{"compound": "HfTiNi₂Cu₂Ga₂", "space_group": "P4̄m2, no. 115", "system": "neutral missing Ti atom, pure-element reservoirs, 32-atom supercell", "method": "SG4", "remark": "doubtful: it includes the strain energy of another functional's geometry", "formation enthalpy [eV]": 0.54}
{"compound": "2H-silver", "system": "Hf on a lattice site, substituted fraction x = 1/36", "method": "PBEsol", "N(E) within ~0.4 eV of E_F [states/eV per atom]": 0.327}
{"compound": "Ta₂PtAl₃", "space_group": "P6₃/mmc, no. 194", "method": "PBEsol", "remark": "without LO-TO splitting", "ω_max(Γ) [cm⁻¹]": 544}
{"compound": "Ba₂CrNbO₆", "space_group": "Fm3̄m, no. 225", "system": "substitutional Sc on the Cr site, substituted fraction x = 1/4", "method": "r2SCAN+rVV10", "remark": "not the ground state", "calculated maximum gap around the Fermi energy [eV]": 1.842, "calculated electronic gap between occupied and empty levels [eV]": 1.842}
{"compound": "La₂PtAl₆Si₄", "space_group": "R3̄m, no. 166", "system": "(101̄1)-oriented surface, 7.2 Å thick layer", "method": "r²SCAN", "average nearest-neighbor distance ⟨d_NN⟩ [angstrom]": 2.536, "height difference between the highest and lowest nuclei in the film [angstrom]": 6.370, "closest atom–atom distance [angstrom]": 2.408}
{"compound": "CuAgSb2S4", "space_group": "Pmn21", "method": "r2SCANh", "calculated E_gap [eV]": 1.62}
{"compound": "RuRh₃Al₄", "space_group": "Pmmm, no. 47", "system": "neutral missing Ru atom, pure-element reservoirs, 32-atom supercell", "method": "PET-MAD-S 1.6 (machine-learned potential)", "formation enthalpy [eV]": 1.80}
{"compound": "GdVO4", "system": "(100) film, about 7 Å thick", "method": "r²SCAN", "largest single-site spin moment (m_max) [μB]": 6.920}
{"compound": "Ga₃FeN₄", "space_group": "P4̄3m, no. 215", "method": "RPA@r2SCAN", "remark": "not the ground state", "formation energy per atom [eV per atom]": -0.40}
{"compound": "BaReF6", "space_group": "R-3m", "system": "(11-20) surface, 3.7 Å film", "method": "r²SCAN", "surface energy per unit area [J/m2]": 0.29}
{"compound": "Zr2S3", "space_group": "C2/m", "system": "(010) surface, 10.7 Å film", "method": "r²SCAN", "N(E) within ~0.2 eV of E_F [states/eV per atom]": 0.462}
{"compound": "α-TeVO₄", "system": "(001)-oriented surface, 12.1 Å thick layer", "method": "HSE06", "calculated E_gap [eV]": 2.78}
{"compound": "Y3Sb2Te", "space_group": "P-3m1", "method": "PBEsol", "average volume per atom [Å^3/atom]": 28.5}
{"compound": "CsKO", "space_group": "C2/m, no. 12", "system": "(001)-oriented surface, 13.5 Å thick layer", "method": "HISS+SOC", "remark": "doubtful: it includes the strain energy of another functional's geometry", "surface energy per unit area [J/m2]": 0.14}
{"compound": "Co₂NiAl", "space_group": "I4̄m2, no. 119", "system": "(100)-oriented surface, 7.3 Å thick layer", "method": "HSE06", "net spin moment [μ_B/atom]": 0.97}
{"compound": "Ti2Ni", "space_group": "Fd-3m", "method": "LDA", "N(E) within ~0.4 eV of E_F [states/eV per atom]": 1.511}
{"compound": "Hf₆In₂N", "space_group": "Fm3̄m, no. 225", "system": "neutral missing In atom, pure-element reservoirs, 36-atom supercell", "method": "r2SCAN+D3(BJ)", "formation enthalpy [eV]": 4.48}
{"compound": "NaLuSe₂", "space_group": "R3̄m, no. 166", "method": "HSE12", "calculated E_gap [eV]": 3.05}
{"compound": "In₅AlN₂As₄", "space_group": "P3m1, no. 156", "system": "neutral interstitial H, calculated in a cell of 36 atoms", "method": "HSE12s", "N(E) within ~0.4 eV of E_F [states/eV per atom]": 0.079}
{"compound": "Ti₈Ta₆Al", "space_group": "R3̄, no. 148", "system": "(101̄1)-oriented surface, 11.8 Å thick layer", "method": "HISS", "N(E) within ~0.2 eV of E_F [states/eV per atom]": 0.675}
{"compound": "Au₄InSn₂", "space_group": "Pbam, no. 55", "system": "substitutional Ag on the Au site (next to 2 Au, 2 In and 3 Sn), substituted fraction x = 1/16", "method": "r2SCAN+D3(BJ)", "remark": "doubtful", "N(E) within ~0.4 eV of E_F [states/eV per atom]": 0.295}
{"compound": "NaBrF₂", "space_group": "P6₃/mmc, no. 194", "system": "substitutional Te on the Br site, substituted fraction x = 1/8", "method": "HSE06", "remark": "doubtful: the cell's symmetry or starting geometry may have kept it from a lower structure", "calculated maximum gap around the Fermi energy [eV]": 0.544, "calculated electronic gap between occupied and empty levels [eV]": 0.000, "total magnetization of the cell [μB]": 1}
{"compound": "ordered Ta₀.₅Nb₀.₅C", "space_group": "P4/nmm, no. 129", "system": "(100)-oriented surface, 6.3 Å thick layer", "method": "HSE06", "work function Φ [eV]": 4.12}
{"compound": "IrPt7Ni2", "space_group": "Cm", "method": "SevenNet-l3i5 (machine-learned potential)", "formation energy per atom [eV per atom]": 0.07}
{"compound": "ZrTiTe₃", "space_group": "P2₁/m, no. 11", "system": "(010)-oriented surface, 7.6 Å thick layer", "method": "vdW-DF3-opt2", "E_vac − E_CBM [eV]": 4.73}
{"compound": "Ba₃Cu₂Si₄", "space_group": "C2/m, no. 12", "method": "PBEsol", "N(E) within ~0.2 eV of E_F [states/eV per atom]": 0.619, "isotropic shear modulus μ (Hill approximation) [GPa]": 31.19, "VRH Young's modulus [GPa]": 79.16, "Hill-averaged Poisson ratio": 0.269, "v_L (polycrystal) [km/s]": 4.467, "S-wave velocity of the polycrystalline material [km/s]": 2.510}
{"compound": "BaHfS3", "space_group": "Cmcm", "system": "neutral Hf interstitial, 30-atom cell", "method": "r²SCAN", "maximum atomic displacement in the host lattice [angstrom]": 0.584}
{"compound": "copper germanate (CuGeO₃)", "space_group": "C2/m, no. 12", "expt.": "CuGeO3 (orthorhombic chain germanate, Pmma): band gap = 3.5 eV (optical absorption)", "method": "HSE06+D3", "remark": "not the ground state", "calculated E_gap [eV]": 3.48}
{"compound": "Sn₂SiGe₃", "space_group": "P1, no. 1", "system": "neutral missing Ge atom (site 2 of 6), pure-element reservoirs, 24-atom supercell", "method": "BEEF-vdW", "remark": "doubtful: it includes the strain energy of another functional's geometry", "formation enthalpy [eV]": 1.50}
{"compound": "silver aluminum sulfide (AgAlS₂)", "space_group": "P3m1, no. 156", "expt.": "a = 3.5, c = 6.84 Å (diffraction)", "method": "HSE06", "length of lattice vector a [angstrom]": 3.519, "c-axis length [angstrom]": 6.858}
{"compound": "orthorhombic perovskite barium titanate", "system": "substitutional Cd on the Ti site, 25% Cd doping", "expt.": "undoped BaTiO3 (P4mm): band gap = 3.4 eV (bulk)", "method": "HISS", "calculated maximum gap around the Fermi energy [eV]": 2.325, "calculated electronic gap between occupied and empty levels [eV]": 2.264, "largest single-site spin moment (m_max) [μB]": 0.822}
{"compound": "ordered Mg₀.₂₅Zn₀.₇₅O", "space_group": "P2₁/m, no. 11", "system": "(010)-oriented surface, 6.0 Å thick layer", "method": "EV93", "ionisation energy [eV]": 4.38}